## BaPdZnAs2 (C2/m)
PET-OMAD-S (machine-learned potential) results
remark: without LO-TO splitting
highest-frequency Γ mode without LO–TO splitting: 194 cm^-1

## Si1 V3 (Fm-3m)
SevenNet-l3i5 (machine-learned potential) results
remark: without LO-TO splitting
highest-frequency Γ mode without LO–TO splitting: 295 cm^-1

## Ge9 Pb1 (R3m)
SevenNet-0 (machine-learned potential) results
remark: without LO-TO splitting
highest-frequency Γ mode without LO–TO splitting: 207 cm^-1

## Ba2ZnWO6 (Fm-3m), -2.4% uniaxial strain along [110]
GGA-PBEsol results
remark: without LO-TO splitting
highest-frequency Γ mode without LO–TO splitting: 821 cm^-1
measured: unstrained Ba2ZnWO6 (Fm-3m): highest zone-centre phonon = 822 cm⁻¹ (powder, Raman)

## B2 RuAl (Pm-3m), -2.4% biaxial strain in the (001) plane
MACE-MPA-0 (machine-learned potential) results
remark: without LO-TO splitting
highest-frequency Γ mode without LO–TO splitting: 318 cm^-1

## ordered MgS0.5Se0.5 (P4/mmm), ε_[110] = -0.75%, uniaxial
GGA-PBE results
remark: without LO-TO splitting
highest-frequency Γ mode without LO–TO splitting: 266 cm^-1

## ordered Ga0.2Al0.8P (I-4m2)
GGA-PBE results
remark: without LO-TO splitting
highest-frequency Γ mode without LO–TO splitting: 467 cm^-1

## ordered W0.5Mo0.5O3 (P4mm)
MACE-MPA-0 (machine-learned potential) results
remark: without LO-TO splitting
highest-frequency Γ mode without LO–TO splitting: 964 cm^-1